Calculated properties

Task: estimate the r2SCAN result for orthorhombic NbWTi2O8 (niobium tungsten titanium oxide) (Imm2) (uniaxial [010] strain of +2%).
Answer: calculated band gap 0.00 eV

Q: What does PET-MAD-S 1.6 (machine-learned potential) give for marcasite FeTe2 (Pnnm)?
A: The atomic volume is 21.2 Å³ per atom.
When FeTe2 (Pnnm) is measured, the volume is 21.44 Å³/atom (diffraction).

Task: estimate the PBE result for orthorhombic LiFeNbO4 (lithium iron niobium oxide) (Imma) (strained +1.5% in shear between [100] and [010]).
Answer: maximum local spin moment 3.615 Bohr magnetons, E(ε) − E(0) 0.226 meV atom⁻¹ and shear stress τ 0.422 GPa

Task: estimate the MACE-MPA-0 (machine-learned potential) result for YInGa2Al2P6 (Cm) (-0.8% biaxial strain in the (010) plane).
Answer: E(ε) − E(0) 1.199 meV atom⁻¹ and avg. in-plane stress (+ = tension) -1.028 GPa

Q: What does LDA give for TiTaC2 (Pmmn) (+0.8% uniaxial strain along [100])?
A: The average DOS within approximately ±0.2 eV of the Fermi level is 0.306 states/eV per atom.

Q: What does PBE give for rhombohedral ordered Sn0.1Si0.4Ge0.5 (R3m) (under biaxial strain of -2% in the (0001) plane)?
A: The a-axis lattice constant is 3.960 angstrom, the length of lattice vector c is 50.09 angstrom, the ρ is 4.352 g/cm3, the mean nearest-neighbour distance is 2.431 angstrom, the shortest bond length from Sn to its first coordination sphere is 2.554 angstrom and the maximum first-shell Sn–neighbour separation r_max is 2.670 angstrom.

Q: What does PBEsol give for a sheet of SnGeBi4Te8 (+2% uniaxial strain in its plane, at right angles to a shortest lattice vector)?
A: The in-plane transverse strain is -0.484 %.

Task: estimate the PBE+D3(BJ) result for a 2D form of indium oxide chloride (biaxial strain ε∥ = -1.2%).
Answer: IP 7.62 eV

Q: What does PBE give for rhombohedral BaFe2HfO6 (barium iron hafnium oxide) (R3) (+2% biaxial strain parallel to (10-10), zero out-of-plane strain)?
A: The magnetic moment is 0.00 μB per atom.

Q: What does PBEsol give for hexagonal MoCo9 intermetallic (P-6m2) (under biaxial strain of -0.8% in the (0001) plane)?
A: The atomic volume is 10.8 Å³ per atom.

Q: What does PBE+D3(BJ) give for trigonal SbBP2 (P3m1)?
A: The atomic volume is 16.6 Å³ per atom.

Q: What does PBEsol give for orthorhombic ordered Mg0.5Cd0.5GeO3 (Pmn2_1)?
A: The heat of formation is -1.81 eV/atom.

Task: estimate the PBE result for ScZrCoGe4 (Cmcm).
Answer: calculated band gap on the k-point mesh, which may exceed the true gap (0 if below 0.1 eV) 0.00 eV

Q: What does rev-vdW-DF2 give for hexagonal MoReSe4 (molybdenum rhenium selenide) (P-6m2) (3 GPa)?
A: The calculated band gap is 0.00 eV.

Task: estimate the PBE0@PBE result for rhombohedral HTaO3 (R3c).
Answer: calculated band gap 4.95 eV
When HTaO3 (phase not stated) is measured, the optical gap is 4.7 eV (powder, described as N-doped, UV-vis diffuse reflectance).

Q: What does PET-OMat-S (machine-learned potential) give for trigonal Nb4CN3 (P3m1) (P3m1 site ordering, fraction of unlike pairs = 25%)?
A: The Hill shear modulus is 116.7 GPa, the VRH Young's modulus is 307.8 GPa, the maximum zone-centre phonon frequency ω_max of the modelled cell is 682.6 cm^-1, the ΔE vs. P-6m2 order is -34.74 meV atom⁻¹, the Voigt-Reuss-Hill Poisson ratio ν_VRH is 0.318 and the aggregate compressional wave velocity VP is 7.500 km/s.

Task: estimate the r2SCAN result for hexagonal Hf3Si3N8 (P-6).
Answer: elastic stiffness c13 100.9 GPa, elastic stiffness c33 337.5 GPa, elastic stiffness c44 34.26 GPa, Voigt-Reuss-Hill Poisson ratio ν_VRH 0.376, aggregate compressional wave velocity VP 6.006 km/s and S-wave velocity of the polycrystalline material 2.677 km/s

Task: estimate the r2SCAN result for tetragonal aluminium orthophosphate (I-4) (under biaxial strain of -1% in the (001) plane).
Answer: a-axis lattice constant 4.947 angstrom, length of lattice vector c 7.419 angstrom, ρ 2.231 g/cm3, mean nearest-neighbour distance 1.563 angstrom, shortest bond length from O to its first coordination sphere 1.527 angstrom and maximum first-shell O–neighbour separation r_max 1.527 angstrom
In experiments on unstrained AlPO4 (I-4), a = 4.85, c = 6.6 Å (diffraction). In experiments on unstrained AlPO4 (phase not stated), the density is 2566 kg/m³ (298 K).

Q: What does PBEsol give for orthorhombic RuWO5 (ruthenium tungsten oxide) (Amm2) (under biaxial strain of +0.75% in the (100) plane)?
A: The atomic volume is 12.9 Å³ per atom.

Task: estimate the r2SCAN result for trigonal TaNbN (tantalum niobium nitride) (P3m1) (uniaxial [0001] strain of +1%).
Answer: average DOS within approximately ±0.2 eV of the Fermi level 0.412 states/eV per atom, Fermi velocity averaged over the Fermi surface 6.153 10⁵ m/s, E(ε) − E(0) 1.099 meV atom⁻¹ and uniaxial normal stress (compression negative) 2.485 GPa

Task: estimate the PBEsol result for tetragonal ordered Sr0.5Ca0.5RuO3 (P4/mmm) (remark: doubtful).
Answer: average DOS within approximately ±0.2 eV of the Fermi level 0.507 states/eV per atom and maximum local spin moment 0.874 Bohr magnetons

Q: What does PBEsol give for CuAu (Pm-3m) (on the lattice of CuZn)?
A: The mean nearest-neighbour distance is 2.524 angstrom and the average nearest-neighbor distance at the 8-coordinate Au site is 2.524 angstrom.

Task: estimate the PBE result for monoclinic NaCu3F7 (sodium copper fluoride) (C2/c) (under biaxial strain of -1.5% in the (010) plane) (remark: doubtful).
Answer: a-axis lattice constant 12.12 angstrom, b lattice parameter 7.611 angstrom, length of lattice vector c 6.931 angstrom, ρ 4.154 g/cm3, mean nearest-neighbour distance 1.953 angstrom and shortest bond length from F to its first coordination sphere 1.899 angstrom
When NaCu3F7 (C2/c) is measured, a = 12.124, b = 7.344, c = 6.924 Å (diffraction structure refinement, on the paper's own axes).

Q: What does r2SCAN give for monoclinic ordered Sn0.25Ge0.5Si0.25O2 (C2/m)?
A: The shortest bond length from O to its first coordination sphere is 1.772 angstrom and the maximum first-shell O–neighbour separation r_max is 2.032 angstrom.

Task: estimate the WC result for o-hafnium(IV) oxide (Pca2_1) (remark: doubtful: it includes the strain energy of another functional's geometry).
Answer: heat of formation -3.62 eV/atom
In experiments on HfO2 (monoclinic, P21/c), the formation enthalpy is -1140 kJ/mol (298 K).

Q: What does SevenNet-0 (machine-learned potential) give for rhombohedral ordered FeSn0.25Si0.75 (R3)?
A: The incompressibility is 151 GPa.

Task: estimate the PBEsol+D3(BJ) result for cubic In3BP4 (P-43m).
Answer: frequency of the lowest Γ-point optical mode (negative values denote imaginary frequencies) 66.10 cm^-1

Q: What does MACE-MPA-0 (machine-learned potential) give for HoB2 (P6/mmm) (+2% biaxial strain in the (0001) plane)?
A: The atomic volume is 12.1 Å³ per atom.
Experimentally, unstrained HoB2 (P6/mmm) has a volume of 11.85 Å³/atom (diffraction).

Task: estimate the PBE+D3(BJ) result for monoclinic InGa5Se4S2 (Cm).
Answer: electron effective mass m* 0.13 m_0

Q: What does LDA give for rhombohedral ordered ZnGa0.5In1.5O4 (R-3m) (under biaxial strain of -1.2% in the (0001) plane)?
A: The calculated band gap is 1.36 eV.

Task: estimate the PBE result for trigonal ordered CdS0.5Se0.5 (P3m1) (uniaxial [0001] strain of +3%).
Answer: E(ε) − E(0) 4.397 meV atom⁻¹ and uniaxial normal stress (compression negative) 1.858 GPa

Q: What does PET-OMAD-S (machine-learned potential) give for orthorhombic CSi7 (Pmm2)?
A: The atomic volume is 17.1 Å³ per atom.